Simulation summary

| Formula | Symmetry | System | Functional | Volume per atom [Å³ per atom] | lab value |
|---|---|---|---|---|---|
| ScCl2 (scandium dichloride) | Fm-3m | - | GGA-PBEsol | 21 | - |
| ScInAlGaO6 | R3 | -0.75% biaxial strain in the (0001) plane | PET-OMat-S+D3(BJ) (machine-learned potential) | 11 | - |
| TlBi2 | P6/mmm | - | GGA-PBEsol | 31 | - |
| ZrGeO4 | P-4m2 | - | r2SCAN meta-GGA | 11 | ZrGeO4 (I41/a): volume 10.41 Å³/atom (diffraction) |
| W2PtNi | Pmmm | - | r2SCAN meta-GGA | 14 | - |
| CaZrO2I2 | P4mm | - | MACE-MPA-0+D3(BJ) (machine-learned potential) | 22 | - |
| ordered In0.5Ga0.5N | P3m1 | -2% biaxial strain parallel to (0001) | SevenNet-l3i5 (machine-learned potential) | 13 | - |
| MnVO3 | R-3 | - | GGA-PBE | 10 | - |
| TiNbCl6 | Fm-3m | at 1 GPa | GGA-PBEsol | 27 | - |
| Cu2ScAlO4 | P-3m1 | - | rSCAN | 11 | - |
| W3MoIr2Cu2 | Pm | +1.5% biaxial strain parallel to (010) | SevenNet-l3i5 (machine-learned potential) | 15 | - |
| InGaNAs | P3m1 | - | DFT-LDA | 18 | - |